Calculated properties

* Sr2SnS3F2 [Pnma]: HSE06 volume 21.2 Å³/atom; vs measured: volume 20.79 Å³/atom (diffraction)
* B1 sodium bromide: r2SCAN+rVV10 elastic constant C33 53.6 GPa, elastic constant C44 11.0 GPa, elastic constant C66 11.0 GPa; vs measured: C44 9.96 GPa (cubic, single crystal, 298 K)
* tetraberyllium boride [P4/nmm]: BEEF-vdW isotropic shear modulus 154 GPa, isotropic Young's modulus 341 GPa, isotropic Poisson's ratio 0.106, elastic constant C11 387 GPa, elastic constant C12 -10.3 GPa, elastic constant C13 61.8 GPa; vs measured: shear modulus 135 GPa (ceramic, contains BeO and BeB2 impurities and some porosity), Poisson's ratio 0.094 (ceramic, 1.5% voids)
* famatinite-type Cu3SbSe4: r2SCAN+D3 energy of formation -0.20 eV/atom; vs measured: formation enthalpy -178.6 kJ/mol, or -0.2314 eV/atom (powder, 298 K, EMF)
* Ni3Sn-type Sc3In: optB88-vdW net moment 0.35 μB/atom; vs measured: saturation moment per atom 0.03 μB
* K3GdF6 [P21/c]: r2SCAN+rVV10 (remark: without LO-TO splitting) top optical phonon 465 cm-1
* double perovskite Ba2MgWO6 [Fm-3m]: r2SCAN+D4 (remark: without LO-TO splitting) top optical phonon 816 cm-1; vs measured: highest zone-centre phonon 812 cm⁻¹ (powder, Raman)
* ilmenite-type magnesium titanate: r2SCAN lattice constant a 5.054 Å, lattice constant c 13.879 Å; vs measured: a = 5.057, c = 13.903 Å (powder X-ray diffraction)
* L12 TaRh3: LDA energy of formation -0.63 eV/atom
* cesium tin iodide [Pnma]: r2SCAN (remark: it relaxed far from the starting structure) lattice constant a 8.877 Å, lattice constant b 12.437 Å, lattice constant c 8.574 Å; vs measured: a = 10.35, b = 4.763, c = 17.684 Å (300 K, X-ray diffraction, on the paper's own axes)
* rock-salt NaCl [Fm-3m]: AM05 isotropic shear modulus 13.9 GPa, isotropic Young's modulus 34.7 GPa, isotropic Poisson's ratio 0.243, elastic constant C11 45.9 GPa, elastic constant C12 10.8 GPa, elastic constant C13 10.8 GPa; vs measured: shear modulus 15 GPa (cubic, polycrystal, 293 K), Young's modulus 39 GPa (rock salt, approximate value), Poisson's ratio 0.252 (rock salt, 295 K, Hill average of measured single-crystal constants, ultrasonic pulse), C11 48.7 GPa (single crystal, 300 K), C12 12.4 GPa (rock-salt, single crystal, 298 K)
* rutile NiF2 [P42/mnm]: PBE+U elastic constant C33 194 GPa, elastic constant C44 40.7 GPa, elastic constant C66 86.9 GPa; vs measured: C33 220.8 GPa (300 K, ultrasonic pulse superposition), C44 46.5 GPa (300 K, ultrasonic pulse superposition), C66 99.4 GPa (300 K, ultrasonic pulse superposition)